Simulation summary

r2SCAN run on lanthanum yttrium oxide in No. 12, ε_biax = -3% in the (001) plane finished: volume = 14.4 Å^3/atom
PBEsol run on lisitsynite (KBSi2O6), at 4.5 gigapascals finished: electron band mass = 0.51 m₀
PBEsol run on Sn in R-3m finished: computed band gap = 0.00 eV; vs experimental value: Sn (α (gray tin), Fd-3m): band gap 0.0 eV (zero-gap)
PBEsol run on In2GaAsSb2 in P3m1 finished: E_form = -0.11 eV/atom
r2SCAN run on Li2NbOsO6 in No. 146, ε_biax = -1.6% in the (0001) plane finished: magnetization M = 0.30 μB/atom
MACE-MPA-0 (machine-learned potential) run on thortveitite-type yttrium disilicate finished: volume = 13.5 Å^3/atom; vs experimental value: volume 12.92 Å³/atom (280 K, diffraction)
PBEsol run on NaLiBa2Bi2 in No. 189 finished: harmonic mean of the directional hole effective masses = 0.134 m₀
MACE-MPA-0 (machine-learned potential) run on zuktamrurite (iron diphosphide) finished: volume = 12.6 Å^3/atom
PBE run on SnGeN2 in R3m finished: harmonic mean of the directional hole effective masses = 1.022 m₀, elastic stiffness coefficient c11 = 204.9 GPa, elastic stiffness coefficient c12 = 58.96 GPa, elastic stiffness coefficient c13 = 0.68 GPa, elastic stiffness coefficient c33 = 5.63 GPa
LDA run on bismuth antimonide in No. 160 finished: volume = 31.6 Å^3/atom
PBEsol run on magnesium sulfide in No. 186, at 12 gigapascals finished: unit-cell parameter a = 3.837 Å, lattice parameter c = 12.14 Å, ρ_calc = 2.418 g/cm³, mean nearest-neighbor separation = 2.324 Å, Mg-site bond length averaged over the 4 nearest neighbours = 2.326 Å; vs experimental value: MgS (cubic, Fm-3m) at ambient pressure: density 2.68 g/cm³ (298 K)
r2SCAN run on W4MoN5 in No. 187, uniaxially strained by -1% along [0001] finished: unit-cell parameter a = 2.867 Å, lattice parameter c = 14.32 Å, ρ_calc = 14.68 g/cm³, mean nearest-neighbor separation = 2.176 Å, shortest center-to-vertex distance in the W coordination polyhedron = 2.148 Å, longest W–X distance (X = first-shell neighbor) = 2.196 Å
GFN1-xTB (tight binding) run on alpha-tungsten finished: polycrystalline longitudinal sound velocity = 5.130 km s⁻¹, aggregate shear-wave velocity V_S = 2.799 km s⁻¹, elastic Debye temperature θ_D = 360.8 K; vs experimental value: longitudinal speed of sound 5220 m/s (298 K, annealed), transverse speed of sound 2.86 km/s (298 K), Debye temperature 310 K (bcc, mean value)
PET-OMat-S (machine-learned potential) run on SiGe in No. 51, ε_biax = +1% in the (001) plane finished: wavenumber of the lowest-lying optical phonon at the Brillouin zone centre (negative if imaginary) = 104.0 1/cm
SevenNet-l3i5 (machine-learned potential) run on Ga4PAsSb2 in No. 160 finished: elastic stiffness coefficient c44 = 22.19 GPa, ν (Hill average) = 0.287, empirical Vickers hardness estimate = 3.745 GPa, polycrystalline longitudinal sound velocity = 4.028 km s⁻¹, aggregate shear-wave velocity V_S = 2.203 km s⁻¹, elastic Debye temperature θ_D = 248.4 K
PW91 run on fcc lithium, ε_biax = +1% in the (111) plane finished: volume = 20.7 Å^3/atom; vs experimental value: unstrained Li (Fm-3m): volume 21.35 Å³/atom (diffraction)
RPBE+D3 run on InAl5N3P3 in No. 156 finished: density of states within about 0.4 eV of the Fermi energy = 0.073 states/eV per atom
PBEsol run on rock salt cesium chloride in No. 225 finished: static relative permittivity = 6.0; vs experimental value: CsCl (Pm-3m): static permittivity 6.95
PBE run on TaNbSe8 in No. 89, ε_biax = -0.75% in the (001) plane finished: density of states within about 0.2 eV of the Fermi energy = 0.259 states/eV per atom, ΔE vs. the undeformed cell = 1.470 meV atom⁻¹, mean in-plane stress σ_∥ (positive = tensile) = -1.017 GPa
rVV10 run on SnGeTe2 in No. 26 finished: VRH shear modulus G = 12.09 GPa, Young's modulus E in the Hill approximation = 31.12 GPa, ν (Hill average) = 0.287
MACE-MPA-0 (machine-learned potential) run on Al4PAs2Sb in R3m, +1% uniaxial strain along [0001] finished: ΔE vs. the undeformed cell = 0.807 meV atom⁻¹, axial stress under uniaxial loading (tensile positive) = 1.074 GPa
PBE0 run on LiBaAs in No. 187 finished: computed lowest direct bandgap = 1.919 eV
PBE run on GaAlBi2 in No. 115 (remark: doubtful) finished: VRH shear modulus G = 21.33 GPa, Young's modulus E in the Hill approximation = 53.79 GPa, elastic stiffness coefficient c11 = 71.14 GPa, elastic stiffness coefficient c12 = 13.84 GPa, elastic stiffness coefficient c13 = 27.53 GPa, elastic stiffness coefficient c33 = 57.02 GPa
PBEsol run on Hf2VN3 in No. 10, ε_biax = +2.4% in the (001) plane finished: longest Hf–X distance (X = first-shell neighbor) = 2.309 Å, relative change in the (001) interplanar spacing = -1.846 %